| crystal | space group | case | functional | remark | result | experimental value |
|---|---|---|---|---|---|---|
| LiAg2Ge | - | (110) film, about 9 Å thick | SCAN | - | density of states within about 0.2 eV of the Fermi level 0.307 states/eV per atom | - |
| C15 Au2Bi | - | neutral bismuth monovacancy (V_Bi), gold-rich, 24 atoms/cell | DFT-r2SCAN | doubtful | formation energy 0.7 eV | - |
| NbSnPtS6 | Cm | sheet, 2 layers | PBE+D3(BJ) | - | cleavage energy 0.4 J/m² | - |
| MnSeO3 (manganese selenite) | Pnma, No. 62 | - | DFT-HSE06 | not the ground state | largest spin moment on one atom 4.600 μB | ordered moment 4.64 μB (for Mn, 2.6 K, neutron powder diffraction) |